Calculated properties

Calculations on Ni3C (space group R-3c) (+2% biaxial strain in the (10-10) plane) with PBEsol yield a volume of 9.6 Å³/atom. With PBEsol, we obtain for Ni5Sn (space group Cmmm) a volume of 11.7 Å³/atom. With r2SCAN+D3(BJ)-ATM, we obtain for O₃ScY (space group R32, rhombohedral) a volume of 13.0 Å³/atom. With r2SCAN-L, we obtain for B2 AgMg a volume of 18.2 Å³/atom. Experimentally, it has a volume of 18.00 Å³/atom (diffraction). Calculations on AsGa₂N (space group Cm, monoclinic) with r2SCAN+rVV10 yield a volume of 16.1 Å³/atom. Calculations on GeIKO₆ (space group P312, trigonal) (-1.2% [1-100] uniaxial strain) with optB86b-vdW yield a volume of 14.8 Å³/atom. With PBEsol, we obtain for Br₂CaI₂Rb₂ (space group I4/mmm, tetragonal) a volume of 40.7 Å³/atom. Calculations on Ba₂SSe₂Te (space group P1, triclinic) with optB88-vdW yield a volume of 35.1 Å³/atom. Calculations on CdZnPb2SbP3 (space group P1) (at 8 GPa) with r²SCAN yield a volume of 24.5 Å³/atom. With HISS, we obtain for Al₄InPSb₄ (space group R3m, rhombohedral) a volume of 28.2 Å³/atom. Calculations on IrMo₂Pd₅ (space group Amm2, orthorhombic) with MS-B86bl yield a volume of 14.6 Å³/atom. With r²SCAN, we obtain for GeO (space group Fm-3m, cubic) a volume of 13.2 Å³/atom. With HISS, we obtain for PdAuAgIn (space group I-4m2) a volume of 17.4 Å³/atom. Calculations on AgAsGa₂Se₂ (space group I-4m2, tetragonal) with HSE06 yield a volume of 24.4 Å³/atom. With r2SCAN+D3(BJ), we obtain for chalcopyrite InLiTe₂ (space group I-42d, tetragonal) (+0.8% biaxial strain parallel to (110)) a volume of 32.9 Å³/atom. With r²SCAN, we obtain for GaO₂SY (space group P4mm, tetragonal) a volume of 15.5 Å³/atom.